Calculated properties

time-dependent r2SCAN run on europium thioaluminate (Cccm, no. 66) finished: main peak of electron energy loss by TDDFT = 18.0 eV
r2SCAN+rVV10 run on L12-ordered CoPt3 finished: largest atomic moment = 2.28 μB, magnetisation = 0.62 T, size of the spin polarisation at Fermi level = 9 %, lead of parallel spins over the best other order = 45 meV per magnetic atom; vs lab value: ordered moment 1.64 μB (for Co, polarized neutron diffraction), saturation magnetisation 0.377 T
r2SCAN run on Na-Ca compound Na5Ca2 (I4/mmm, no. 139) finished: phonon-limited resistivity at 300 K along the best direction = 5.28 μΩ cm
anisotropic Eliashberg theory in r2SCAN run on Zr6N2H (Pnnm) finished: superconducting temperature by anisotropic Eliashberg theory in r2SCAN = 2.2 K
r2SCAN run on Th-Mn compound Th3Mn (Cmcm, no. 63), (010)-oriented surface finished: work function = 3.32 eV
Boltzmann equation in r2SCAN+rVV10 run on barium bismuth oxide (BaBi2O4) (C2/m, no. 12) (remark: relaxed again to a c axis 11% shorter than its try's) finished: share of the lattice thermal conductivity that is tunnelling between modes at 300 K by the Boltzmann equation in r2SCAN = 13.00 %, ratio of the best direction's lattice thermal conductivity to the worst's at 300 K by the Boltzmann equation in r2SCAN = 5.54, lattice thermal conductivity in its worst direction at 300 K by the Boltzmann equation in r2SCAN = 0.91 W/(m K), mean width of the phonons, as a share of their frequency, at 300 K by the Boltzmann equation in r2SCAN = 3.60 %, mean lattice thermal conductivity at 300 K by the Boltzmann equation in r2SCAN = 2.43 W/(m K)
strained cells' stresses (r2SCAN) run on Ag2MgSiTe4 (I-4, no. 82), temperature: 600, bands: hse06, carriers: electrons, doping: 19 finished: longitudinal modulus, as AMSET was given it = 62 GPa
r2SCAN+rVV10 run on HgGa4As4Se (Imm2, no. 44), (152)-oriented surface finished: surface energy = 0.71 J/m2